| compound | symmetry | system | theory | remark | result | measured |
|---|---|---|---|---|---|---|
| SrZn$_2$P$_2$ | P$\bar{3}$m1 | - | r2SCAN meta-GGA | - | formation energy -0.8 eV per atom | - |
| (11$\bar{3}$)-oriented double perovskite Sr$_2$YIrO$_6$ surface | P2$_1$/c | - | r2SCAN meta-GGA | perhaps lowered by a distortion | surface energy 1.3 J/m² | - |
| gamma-manganese sulfide | P6$_3$mc | - | r2SCAN meta-GGA | - | density 3.38 g/cm³; energy above competing phases -96 meV/atom; cohesive energy 4.20 eV/atom | density = 3.248 g/cm³ (wurtzite); MnS (Fm-3m): cohesive energy = 773.7 kJ/mol (298 K) |
| Pd3AuBi8 | R-3 | - | the Boltzmann equation for a metal (r2SCAN, scaled by Ziman's formula, with PBEsol's spin-orbit correction) | - | phonon-limited resistivity at 77 K by Ziman's formula in r2SCAN, with any correction for spin-orbit coupling 17.90 μΩ cm | - |
| Sc$_2$MgNi | F$\bar{4}$3m | - | r2SCAN meta-GGA | - | shear modulus 37 GPa; Young's modulus 94 GPa | - |
| Si$_2$OS$_3$ | P$\bar{3}$1m | - | r2SCAN+rVV10 | - | computed band gap 3.9 eV | - |
| Ra$_3$Ac(BO$_3$)$_3$ | R$\bar{3}$ | - | r2SCAN meta-GGA | - | formation energy -3.0 eV per atom | - |
| SnGeSe$_2$ | P2$_1$3 | - | r2SCANh | - | volume 27 Å³ per atom | - |
| LiAl$_3$V$_2$S$_8$ | Imm2 | - | r2SCAN meta-GGA | - | reflectance at 58.4 nm by TDDFT 14.4 %; reflectance at 30.4 nm by TDDFT 0.18 %; depth of absorption at 58.4 nm by TDDFT 15.5 nm; depth of absorption at 30.4 nm by TDDFT 118.3 nm | - |
| ScZr$_2$B$_4$N | R3m | spin-orbit: if heavy | r2SCAN meta-GGA | - | resistivity at 300 K of a square wire 8 nm wide in r2SCAN, with any correction for spin-orbit coupling 40.8 μΩ cm | - |
| double perovskite tricalcium tungstate | - | - | r2SCAN meta-GGA | - | volume 13 Å³ per atom | volume = 12.91 Å³/atom (diffraction) |
| GeSbTe$_3$ | R3m | - | r2SCAN meta-GGA | - | root-mean-square Fermi velocity 6.74 10⁵ m/s; plasma frequency along a 4.77 eV; plasma frequency along b 4.77 eV; plasma frequency along c 4.09 eV; difference between the highest and the lowest plasma frequency in r2SCAN 0.69 eV | - |
| BaMg$_5$As$_4$ | P$\bar{3}$m1 | - | Boltzmann equation in r2SCAN | - | share of the lattice thermal conductivity that is tunnelling between modes at 300 K by the Boltzmann equation in r2SCAN 13.73 %; ratio of the lattice thermal conductivity in r2SCAN at 300 K in the best direction to that in the worst 1.1; lattice thermal conductivity in r2SCAN at 300 K in the worst direction 1.36 W/(m K); mean width of the phonons, as a share of their frequency, in r2SCAN at 300 K 3.9 %; mean lattice thermal conductivity at 300 K by the Boltzmann equation in r2SCAN 1.42 W/(m K) | - |
| Cs$_2$Tl$_8$Al$_{10}$HfGe$_9$O$_{40}$ | P$\bar{4}$ | - | HSE06 hybrid DFT | - | volume 19 Å³ per atom | - |
| thallium mercury tin telluride (Tl2HgSnTe4) | I-42m | - | r2SCAN+rVV10 | - | formation energy -0.3 eV per atom | - |
| AlB2-type VB2 | P6/mmm | - | anisotropic Eliashberg theory in r2SCAN | - | superconducting temperature by anisotropic Eliashberg theory in r2SCAN, with any correction for spin-orbit coupling 0.4 K | - |
| Ba$_2$InTaS$_6$ | P2$_1$/c | - | r2SCAN meta-GGA | - | bulk modulus 71 GPa | - |
| ThSi2-type barium digermanide | - | - | r2SCAN meta-GGA | - | formation energy -0.6 eV per atom | - |
| Mg$_2$RhSb | Fm$\bar{3}$m | - | r2SCAN meta-GGA | - | formation energy -0.2 eV per atom | - |
| AlBN$_2$ | P2 | - | r2SCAN meta-GGA | - | volume 9 Å³ per atom | - |
| zircon-type yttrium arsenate | I4$_1$/amd | temperature: 300 | r2SCAN meta-GGA | - | lattice thermal conductivity in its best direction at 300 K by the Boltzmann equation in r2SCAN 17.91 W/(m K); mean lattice thermal conductivity with one isotope of each element at 300 K by the Boltzmann equation in r2SCAN 13.40 W/(m K); share of the heat-carrying phonons' scattering that is by four-phonon collisions at 300 K by the Boltzmann equation in r2SCAN 5.7 %; free path beyond which half of the heat is carried at 300 K by the Boltzmann equation in r2SCAN 36.9 nm; lattice thermal conductivity along a at 300 K by the Boltzmann equation in r2SCAN 11.12 W/(m K); lattice thermal conductivity along b at 300 K by the Boltzmann equation in r2SCAN 11.12 W/(m K) | - |
| VFe6Co | I4/mmm | - | r2SCAN meta-GGA | - | density 7.85 g/cm³; energy above competing phases 17 meV/atom; cohesive energy 4.78 eV/atom; states at Fermi level 0.41 per eV per atom | - |
| BiMn$_2$O$_5$ | Pbam | temperature: 300 | Boltzmann equation in r2SCAN+U | without scattering by spins | mean lattice thermal conductivity in r2SCAN+U at 300 K 5.43 W/(m K); lattice thermal conductivity in its worst direction at 300 K by the Boltzmann equation in r2SCAN+U 4.56 W/(m K); ratio of the best direction's lattice thermal conductivity to the worst's at 300 K by the Boltzmann equation in r2SCAN+U 1.30 | - |
| Pb3Bi2Te6 | C2/m | - | r2SCAN+rVV10 | - | lowest optical vibration 24 cm⁻¹; highest vibration at Γ, with the longitudinal shift 128 cm⁻¹ | - |
| Sb$_4$Se$_5$S | P2$_1$ | - | r2SCAN+rVV10 | - | volume 28 Å³ per atom | - |
| BiZnAlS$_4$ | P4/nnc | - | r2SCAN+rVV10 | - | density 4.78 g/cm³; energy above competing phases 132 meV/atom; cohesive energy 3.68 eV/atom | - |
| MoRe$_2$B | Cmcm | - | GGA-PBEsol | - | shear modulus 185 GPa; Young's modulus 475 GPa | - |
| Ni3Pd4 | C2/m | - | phonons alone in PBEsol, with the spins held in order, at 300 K | - | phonon-limited mean free path of electrons at 300 K 53.7 nm; phonon-limited resistivity at 300 K 3.10 μΩ cm | - |
| Mn$_2$FeO$_3$ | P2 | - | r2SCAN+U | - | formation energy -1.8 eV per atom | - |
| bismuth oxide (Bi$_2$O$_3$) | P$\bar{4}$2$_1$c | - | HSE06 hybrid DFT | - | computed band gap 2.7 eV | optical gap = 2.27 eV (from a Tauc plot for an indirect gap, at an unstated temperature, by diffuse reflectance, on a powder) |
| MgHg$_2$Se$_3$ | Cmc2$_1$ | - | r2SCAN+rVV10 | - | volume 28 Å³ per atom | - |
| epsilon-Cu$_{15}$Si$_4$ | - | - | r2SCAN meta-GGA | - | shear modulus 63 GPa; Young's modulus 168 GPa | - |